- ZrPtNi$_4$ in F-43m, cubic: HSE06 enthalpy of formation -0.45 eV/atom
- Cu$_2$CdGeS$_2$Se$_2$ in C2, monoclinic, Zn at the Cd position (ZnCd), 1/4 substitution: DD-r2SCANH+SOC computed widest DOS gap near the Fermi level E$_F$ 1.088 eV, computed E$_{LUMO}$ − E$_{HOMO}$ 1.088 eV
- Hf3Te2 in I4/mmm, sheet, 3 layers: vdW-DF3-opt2 cleavage energy 0.51 J/m2
- Sc2Ta3C4 in C2/m, (001) surface, 20.6 Å film: r2SCAN+SOC work function 2.62 eV
- Sc$_2$Ni$_2$Zn, slab model of the (010) surface, around 8 Å in thickness, indices relative to the ordered structure's axes, outermost Ni exchanged for Ir: r2SCAN D(E) averaged from about 0.2 eV below to about 0.2 eV above E$_F$ 0.607 states/eV per atom
- ZrRhCuSi$_2$ in I-4m2, tetragonal, Au at the Cu position (AuCu), 1/5 substitution: HSE06 D(E) averaged from about 0.4 eV below to about 0.4 eV above E$_F$ 0.346 states/eV per atom
- IrNi (10-10) in R-3m, rhombohedral, 6.1 Å thin film: SCAN+rVV10 D(E) averaged from about 0.2 eV below to about 0.2 eV above E$_F$ 1.440 states/eV per atom
- CoNi$_2$Sn$_4$ in R-3m, rhombohedral: mTASK D(E) averaged from about 0.4 eV below to about 0.4 eV above E$_F$ 0.486 states/eV per atom
- CrRh2 in P63/mmc, (10-10) surface, 6.9 Å film: GAM (remark: doubtful) magnetic moment per atom 0.23 μB per atom
- CdAt$_2$, isolated sheet: HSE06 conduction band minimum below the vacuum level 3.59 eV
- CaPt$_6$B$_2$ in P6/mmm, hexagonal: r2SCAN D(E) averaged from about 0.2 eV below to about 0.2 eV above E$_F$ 0.285 states/eV per atom
- Ni3Ti-type TiPd$_3$: PBEsol D(E) averaged from about 0.4 eV below to about 0.4 eV above E$_F$ 0.471 states/eV per atom
- MoVS$_2$Se$_2$ in P-6m2, hexagonal: rVV10 D(E) averaged from about 0.4 eV below to about 0.4 eV above E$_F$ 0.402 states/eV per atom, spin polarization near the Fermi level -27.95 %, maximum atom-resolved spin moment 0.750 μ_B
- Pb$_2$FeTaO$_6$ in I4/m, tetragonal: HSE06 (remark: not the ground state) maximum atom-resolved spin moment 4.209 μ_B, hole conductivity effective mass (directional harmonic mean) 0.459 m0; vs expt.: Pb2FeTaO6 (alloy, R3m): ordered moment 3.08 μB (for Fe, 10 K, neutron powder diffraction)
- Ta$_2$InSe$_2$S$_2$ (100) in Imm2, orthorhombic, 8.5 Å thin film: PBEsol D(E) averaged from about 0.2 eV below to about 0.2 eV above E$_F$ 0.353 states/eV per atom
- ScSeCl, isolated sheet: HSE12 computed widest DOS gap near the Fermi level E$_F$ 2.772 eV, computed E$_{LUMO}$ − E$_{HOMO}$ 2.772 eV